Crystal	Symmetry	Case	Theory	Remark	Result	measured
tetragonal Co-Al-Pb compound Co5Al4Pb	P4/mmm, #123	-	AM05	-	calculated E_gap 0.00 eV	-
orthorhombic LaScO3	Pnma	+2.4% uniaxial strain along [010], other dimensions held	PET-MAD-S 1.6 (machine-learned potential)	-	energy relative to the unstrained structure 5.328 meV per atom; σ (uniaxial, tension positive) 5.202 GPa	-
tetragonal ordered ZnSn0.5Ge0.5N2	I-4, #82	uniaxial strain ε = -1% along [001]	r²SCAN	-	mean strain normal to the load axis 0.385 %	-
CsCl-type RhIn	-	under biaxial strain of -0.8% in the (110) plane	r²SCAN	-	volume 16.3 Å³ per atom	unstrained RhIn (Pm-3m): volume = 16.32 Å³/atom (diffraction)
rhombohedral Ga4Al3NSb6	R3m, #160	-	GGA-PBEsol	-	mean density of states in a window of roughly ±0.4 eV centred on EF 0.105 states/eV per atom	-
cubic Hf-Pd-Ag-Zn compound HfPdAgZn	F-43m, #216	-	DFT-LDA	-	mean density of states in a window of roughly ±0.2 eV centred on EF 0.627 states/eV per atom; average Fermi velocity 4.719 10⁵ m/s	-
HfCo2B2	I4/mmm	-	RPA@r2SCAN	-	E_form -0.59 eV atom⁻¹	-
tetragonal SbSO	I4/mmm, #139	uniaxial strain ε = +1% along [110]	HISS	doubtful	calculated E_gap 0.60 eV	-
half-Heusler ZrPdGe	F-43m, #216	-	PBEsol on HSE06 bands + spin-orbit coupling	-	orientation-averaged electron mobility at 300 K 159.6 cm2/V·s; Tr(μh)/3 at T = 300 K 150.5 cm2/V·s	-
trigonal In4Al2PAs5	P3m1, #156	-	r²SCAN	-	hole conductivity effective mass (directional harmonic mean) 0.175 m₀	-
Sn2PtSe6	P-31m	+0.75% biaxial strain in the (0001) plane	DFT-LDA	-	energy relative to the unstrained structure 0.994 meV per atom; average of the two in-plane principal stresses (tension taken as positive) 0.900 GPa	-
rhombohedral Al7P4As3	R3m, #160	-	GGA-PBEsol	without LO-TO splitting	highest-frequency Γ mode without LO–TO splitting 461 cm-1	-